Calculated properties

formula	space group	method	result	expt.
hexagonal Mg3FeAl3Ge2	P-62m	r2SCAN	largest local moment 1.06 Bohr magnetons; saturation magnetic polarisation Js 0.00 T; modulus of the electron spin polarization P(EF) 0.00 %; E(lowest non-FM order) − E(FM) -19 meV per magnetic atom	-
orthorhombic EuLu2O4	Pnma	HSE06, on the structure from r2SCAN, of the electrons alone, at long wavelengths	refractive index anisotropy (Δn) 0.071; index of refraction (n) 2.040	-
Co3NiSi8	Pm-3m	r2SCAN	shear modulus 85 GPa; Young's modulus E 223 GPa	-
rhombohedral Fe5SiO8	R3m	r2SCAN+U	formation energy from the elements -1.89 eV/atom	-
cubic SrSn3Se4	Pm-3m	r2SCAN	total magnetic moment per atom 0.00 μ_B/atom	-
trigonal Mg2Al2Se3S2	P-3m1	rev-vdW-DF2	formation energy from the elements -1.19 eV/atom	-
rhombohedral LaThCo4	R3m	r2SCAN	largest local moment 1.56 Bohr magnetons; saturation magnetic polarisation Js 0.00 T; modulus of the electron spin polarization P(EF) 0.00 %	-
PdSe2	C2/c	r2SCAN	phononic thermal conductivity κph parallel to the crystallographic a axis at room temperature from the BTE at the r2SCAN level 8.52 W/m-K; lattice thermal conductivity along the b axis at room temperature (BTE, r2SCAN) 4.92 W/m-K; c-axis phonon thermal conductivity κph at room temperature (Boltzmann transport equation, r²SCAN meta-GGA) 10.97 W/m-K; Λ50 at room temperature (phonon BTE, r2SCAN) 47.8 nm; isotropic average of the lattice thermal conductivity tensor at room temperature without isotopic disorder (phonon Boltzmann equation, r2SCAN meta-GGA) 8.61 W/m-K; four-phonon contribution to the total scattering rate of heat-carrying phonons at room temperature (BTE, r2SCAN) 8.0 %	PdSe2 (Pbca): thermal conductivity = 9.4 W/(m K) (nanostructure, 9.6 nm, in the basal plane, 295 K, suspended thermal bridge), thermal conductivity = 25.35 W/(m K) (nanostructure, 7.2 nm, in the basal plane, 295 K, micro-Raman thermometry)
trigonal TiVGeC	P-3m1	r2SCAN	intermediate principal plasma energy normalized to the largest 1; flat-surface solar absorptance 45 %; visible light transmittance of a film 10 nm thick 27 %; plasmonic figure of merit −ε′/ε″ at 633 nm 0.00; optical reflectivity at a wavelength of 633 nm 49 %; polarization contrast in reflectance at 633 nm 6 points	-
cubic indium germanate	Fd-3m	r2SCAN	formation energy from the elements -1.84 eV/atom	-
orthorhombic Au5CdAl2	Immm	G0W0 from r2SCAN	G0W0 electron lifetime at 2 eV 12.1 fs; electron λ_inel (2 eV, G₀W₀) 12.7 nm; electron λ_inel (5 eV, G₀W₀) 3.3 nm; G0W0 quasiparticle lifetime of holes 2 eV below the Fermi level 11.2 fs; inelastic mean free path (IMFP) of 2 eV holes from G₀W₀ 9.0 nm	-
tetragonal tungsten bronze Sr3Nb5O15	-	r2SCAN	total magnetic moment per atom 0.00 μ_B/atom	-